First-principles data

the barium gallium oxide BaGa4O7 (space group Pmn2_1) ((001) in-plane biaxial strain of -0.5%) was studied in HSE06, where its mean atomic volume equals 14.7 Å³/atom.

AgHF2 (space group P6_3/mmc) was studied in PBEsol, where its mean atomic volume equals 13.9 Å³/atom.

Within rVV10, CH3SnNO (space group Pnma) is found to have a mean atomic volume of 13.6 Å³/atom.

Li2MgNi3H9 (space group P-3m1) (+3% biaxial strain in the (0001) plane) was studied in PBEsol, where its mean atomic volume equals 7.1 Å³/atom.

C2F6Zn (space group P2_1/c) (at p = 2 GPa) was studied in HSE06+D3, where its mean atomic volume equals 12.1 Å³/atom.

Within PET-OMat-S+D3(BJ) (machine-learned potential), InGaAl2P2SbAs (space group Cm) (-1% biaxial strain in the (010) plane) is found to have a mean atomic volume of 23.8 Å³/atom.

MgBe2Zn2S5 (space group R3m) (R3m order with 40% unlike pairs) was studied in HSE06, where its mean atomic volume equals 18.1 Å³/atom.

Experimentally, AlSb (F-43m) has a volume of 28.86 Å³/atom (diffraction). the aluminum antimonide AlSb (space group P6_3/mmc) was studied in r²SCAN-L, where its mean atomic volume equals 23.4 Å³/atom.